Computed values

Within r2SCAN, Reuss's bound at 300 K, B2BeO4 [Cc, no. 9] is found to have a Reuss bulk modulus KR at 300 K (r2SCAN) of 240.1 GPa.

Within r2SCAN+U, La2NiMnO6 [P21/c] (gap: own, wavelength: 413, thickness: 200) is found to have a calculated optical absorption edge minus bandgap of 0.59 eV, a 413 nm refractive index of 2.28 and a double refraction for 413 nm light of 0.064.

Within r²SCAN, As3O6Sb [Pc, no. 7] is found to have a calculated density of 4.17 g/cc, an E_hull (compound itself excluded from the hull) of 10 meV/atom and an atomisation energy per atom of 4.12 eV/atom.

Within r²SCAN, P2Ru3STi3 [P-6, no. 174] (spin-orbit: if heavy) is found to have a logarithmic average phonon frequency ω_log in r2SCAN, including any spin-orbit correction of 15.3 meV, an intrinsic London penetration depth from r²SCAN, with any correction for spin-orbit coupling of 130 nm, a coherence length ξ of the defect-free superconductor from r2SCAN, with any correction for spin-orbit interaction of 50 nm, a r2SCAN Fermi-surface spread of the superconducting gap Δk, including any spin-orbit correction of 40 % and a product λ⟨ω²⟩ of EPC constant and mean square phonon frequency in r2SCAN, with any SOC correction of 281 meV².

tri-alpha-PbO2-type O6Ta2Zn was studied in HSE06, where its κph at 300 K along the most thermally conductive direction, from the BTE at the HSE06 level equals 3.91 W/mK.

Within r²SCAN, Cu7Ni4O14Ti2V [C2/m, no. 12] (remark: the magnetic order is undecided) is found to have a largest site-resolved magnetic moment of 1.59 μ_B, a saturation magnetisation μ_0M_s of 0.31 T and an E(lowest non-FM order) − E(FM) of -1 meV per magnetic atom.

BaRbSe3Y [C2/m, no. 12] was studied in r²SCAN, where its formation enthalpy equals -2.10 eV/atom.

In experiments on CrO2 (P42/mnm), the bulk modulus is 235 GPa (powder, high-pressure X-ray diffraction). Within r2SCAN+U, CrO2 [Pbca] is found to have a K0 of 212 GPa.

ordered ZnSnSb1.5As0.5 [C2, no. 5] was studied in r2SCAN+rVV10, where its magnetization M equals 0.00 μ_B/atom.

Within r²SCAN, C2HgIn3 [Pmma, no. 51] is found to have a calculated density of 7.24 g/cc, an atomisation energy per atom of 3.78 eV/atom and a density of states at the Fermi level of 0.30 per eV per atom.

B2O3 [Pbca, no. 61] was studied in HSE06, where its calculated Eg (direct) equals 10.52 eV.

Within r²SCAN, the (332) face of ordered In1.5Ga0.5O3 [Ia-3, no. 206] is found to have a surface energy σ of 1.13 J m⁻².

Within GGA-PBEsol, MgNb6O16 [Cm, no. 8] is found to have a K0 of 179 GPa.

TaTc [Pm-3m] (spin-orbit: if heavy) was studied in the Boltzmann equation for a metal (on r2SCAN's electron-phonon coupling, with PBEsol's spin-orbit correction), where its intrinsic (phonon-limited) resistivity ρ at 300 K equals 3.99 μΩ cm, its ρph(300 K) along the best-conducting direction (r2SCAN, SOC-corrected where applicable) equals 3.99 μΩ cm, its ratio of worst-direction to best-direction resistivity in r2SCAN, after any SOC correction equals 1.00, its r2SCAN electron mean free path at 300 K, including any spin-orbit correction equals 47.4 nm, its Drude relaxation time at 300 K (r2SCAN, with any spin-orbit correction) equals 44.7 fs and its line resistivity at 8 nm linewidth and 300 K (square cross-section, r2SCAN with any spin-orbit coupling correction) equals 22.2 μΩ cm.

Within r2SCAN+rVV10, As2CdMg2 [P-3m1, no. 164] is found to have a V/N of 21.8 A^3/atom.

Within strained cells' stresses (r2SCAN+U), Mg6NiO8 [Fm-3m, no. 225] is found to have a longitudinal elastic modulus (AMSET input) of 310 GPa.